Crystal & Symmetry & System & Theory & Remark & Result & observed \\
\hline
orthorhombic W$_3$Hf$_4$ & Imm2 & - & PBE & - & electronic density of states near the Fermi level (within about 0.2 eV) 1.113 states/eV per atom & - \\
rhombohedral Nb$_3$ZrC$_4$ & R$\bar{3}$m & biaxial ε$_∥$ = +2%, (0001) plane & PBE+rVV10L & - & electronic density of states near the Fermi level (within about 0.2 eV) 0.342 states/eV per atom & - \\
cubic VAlO$_3$ & Pm$\bar{3}$m & - & r2SCAN & - & electronic density of states near the Fermi level (within about 0.2 eV) 0.407 states/eV per atom; electron spin polarization in an energy window around E$_F$ 100 %; maximum local spin moment 2.083 μB & - \\
tetragonal Os$_2$LuSi$_2$ & I4/mmm & biaxial ε$_∥$ = +3%, (100) plane & PBE & - & electronic density of states near the Fermi level (within about 0.2 eV) 0.608 states/eV per atom & - \\
trigonal MoTaN$_2$ & P$\bar{3}$m1 & - & PBE & - & electronic density of states near the Fermi level (within about 0.2 eV) 0.404 states/eV per atom; average Fermi velocity 6.003 10⁵ m/s & - \\
tetragonal Ti$_2$FeLaO$_6$ & I$\bar{4}$2m & - & PBEsol & - & electronic density of states near the Fermi level (within about 0.2 eV) 0.511 states/eV per atom; electron spin polarization in an energy window around E$_F$ -59.81 %; maximum local spin moment 3.364 μB & - \\
MgAg6Zn & P4/mmm & - & LDA & - & electronic density of states near the Fermi level (within about 0.2 eV) 0.273 states/eV per atom & - \\
monoclinic Pt$_2$PdTiSi$_3$Ge & Pm & - & SCAN & - & electronic density of states near the Fermi level (within about 0.2 eV) 0.452 states/eV per atom & - \\
tetragonal Al$_5$CuTa$_2$ & P4/mmm & same cell size and shape as Mo$_2$CuAl$_5$ & PBE & - & electronic density of states near the Fermi level (within about 0.2 eV) 0.542 states/eV per atom & - \\
rhombohedral NbHfC$_2$ & R$\bar{3}$m & - & r2SCAN & - & electronic density of states near the Fermi level (within about 0.2 eV) 0.251 states/eV per atom & - \\
TaAl2 & P6222 & - & r2SCAN & - & electronic density of states near the Fermi level (within about 0.2 eV) 0.597 states/eV per atom & - \\
hexagonal manganous sulfide & P6$_3$/mmc & at p = 20 GPa & r2SCAN & - & electronic density of states near the Fermi level (within about 0.2 eV) 0.086 states/eV per atom; maximum local spin moment 3.392 μB & MnS (α, Fm-3m) at ambient pressure: ordered moment = 5 μB (for Mn, low temperature, neutron diffraction) \\
tetragonal Ti$_4$TaC$_5$ & I4/mmm & biaxial ε$_∥$ = -0.8%, (100) plane & r2SCAN & - & electronic density of states near the Fermi level (within about 0.2 eV) 0.201 states/eV per atom & - \\
B20 nickel monosilicide & - & uniaxial strain ∥ [111]: -3% & LDA & doubtful: the k-mesh, or the interpolation on it, may be too coarse & electronic density of states near the Fermi level (within about 0.2 eV) 0.340 states/eV per atom & - \\
hexagonal CoInO$_3$ & P6$_3$/mmc & - & PBEsol & - & electronic density of states near the Fermi level (within about 0.2 eV) 0.608 states/eV per atom; electron spin polarization in an energy window around E$_F$ -81.27 %; maximum local spin moment 1.421 μB & - \\
ScInO3 & Pm-3m & - & PBE & - & electronic density of states near the Fermi level (within about 0.2 eV) 0.496 states/eV per atom & - \\
tetragonal CuRu$_2$Ti & P4/mmm & - & optB86b-vdW & - & electronic density of states near the Fermi level (within about 0.2 eV) 1.132 states/eV per atom; average Fermi velocity 3.347 10⁵ m/s & - \\
tetragonal Sc$_2$PCl$_3$ & P4/mmm & same cell size and shape as Sc$_2$PBr$_3$ & PBE & - & electronic density of states near the Fermi level (within about 0.2 eV) 0.376 states/eV per atom; Voigt–Reuss–Hill shear modulus 27.96 GPa; Young's modulus (Voigt–Reuss–Hill average) 66.70 GPa; elastic modulus C$_{11}$ 91.34 GPa; elastic modulus C$_{12}$ 20.64 GPa; elastic modulus C$_{13}$ 1.23 GPa & - \\
3R-tantalum(IV) selenide & R3m & - & PBE+D3(BJ) & - & electronic density of states near the Fermi level (within about 0.2 eV) 0.784 states/eV per atom; average Fermi velocity 2.761 10⁵ m/s; orientationally averaged unscreened plasma frequency 2.932 eV; ħω_p,ab 3.469 eV; ρ × λ (directional average) 16.88 10⁻¹⁶ Ω m²; product of resistivity and electron mean free path in the ab plane 11.84 10⁻¹⁶ Ω m² & TaSe2 (P63/mmc): plasma energy = 0.746 eV (along c, from the spectral weight below 2,000 cm⁻¹, by infrared reflectivity, on a single crystal) \\
orthorhombic Nb$_2$Ta$_2$C$_2$TeS & Pmm2 & uniaxial strain ∥ [010]: +2% & SCAN & - & electronic density of states near the Fermi level (within about 0.2 eV) 0.277 states/eV per atom & - \\
Hg6PSb & P-6m2 & - & SCAN & - & electronic density of states near the Fermi level (within about 0.2 eV) 0.457 states/eV per atom & - \\
SnCdS2 & P4/mmm & +1% uniaxial strain along [100] & r2SCAN & - & electronic density of states near the Fermi level (within about 0.2 eV) 0.157 states/eV per atom; average Fermi velocity 6.904 10⁵ m/s; strain energy 0.362 meV/atom; σ$_{uniaxial}$ (tensile > 0) 0.649 GPa & - \\
rhombohedral Ru$_3$Cu & R$\bar{3}$m & same cell size and shape as CuAl$_3$ & PBEsol & - & electronic density of states near the Fermi level (within about 0.2 eV) 1.092 states/eV per atom & - \\
diamond-cubic germanium & - & - & WC+SOC & - & electronic density of states near the Fermi level (within about 0.2 eV) 0.024 states/eV per atom & - \\